Computed values

tetragonal K$_{2}$RbH$_{2}$F (No. 139), (110) surface plane, 11.2 Å film
functional: r2SCAN
VBM depth below vacuum: 3.79 eV

NbRhO$_{4}$, (001)-oriented slab, about 13 Å thick (on the ordered crystal's own axes)
functional: TM
VBM depth below vacuum: 5.84 eV

β-FeBiO$_{3}$, (001) surface plane, 8.1 Å film
functional: r2SCAN
remark: not the ground state; doubtful
VBM depth below vacuum: 5.22 eV

rhombohedral ordered Hg$_{0.5}$Zn$_{0.5}$O (No. 166), (11$\bar{2}$0) surface plane, 4.8 Å film
functional: r²SCAN+D4
VBM depth below vacuum: 5.70 eV

InGaSe3 (C2/m), sheet, 2 layers
functional: PBEsol+D3(BJ)
VBM depth below vacuum: 6.02 eV

rock-salt SnSe (Fm-3m), (110) surface, 8.4 Å film
functional: HSE03
VBM depth below vacuum: 4.70 eV
expt.: SnSe (orthorhombic (GeS-type, Pnma)): ionisation energy 4.92 eV ((100) face, XPS secondary cut-off)

RbLiCl2 (Cmcm), (100) surface, 6.1 Å film
functional: HSE06
VBM depth below vacuum: 6.99 eV

In2SeS (Pmn21), sheet, 2 layers
functional: HISS
VBM depth below vacuum: 6.66 eV